Compound & Symmetry & System & experimental value & Method & V/N [Å3/atom] \\
\hline
dihafnium sulfide & #194 & - & - & r2SCAN & 19.4 \\
Mo$_{2}$SiSn$_{3}$ & #42 & - & - & BEEF-vdW & 19.9 \\
YZrAs & I4/mmm & - & - & PET-OMat-S (machine-learned potential) & 22.3 \\
YNiP2 & I-4m2 & - & - & LDA & 15.8 \\
L21 Co$_{2}$NbSn & - & - & volume = 14.56 Å³/atom (diffraction) & PBEsol & 14.1 \\
Cu$_{4}$P$_{10}$Sn & #160 & - & - & PET-OMat-S (machine-learned potential) & 18.4 \\
AgAuCuTe$_{4}$V & #16 & - & - & HISS & 30.6 \\
β-MoB2 & R-3m & - & MoB2 (P6/mmm): volume = 8.36 Å³/atom (diffraction) & r2SCAN & 9.1 \\
AlB$_{2}$GaP$_{4}$ & #8 & - & - & PET-MAD-S 1.6 (machine-learned potential) & 15.6 \\
CdGaSbSe & R3m & - & - & r2SCAN & 28.8 \\
MgPbAsP & I212121 & - & - & r2SCAN & 27.8 \\
BeS$_{4}$Zn$_{3}$ & #215 & +0.8% uniaxial strain along [001] & - & PET-OMat-S (machine-learned potential) & 18.7 \\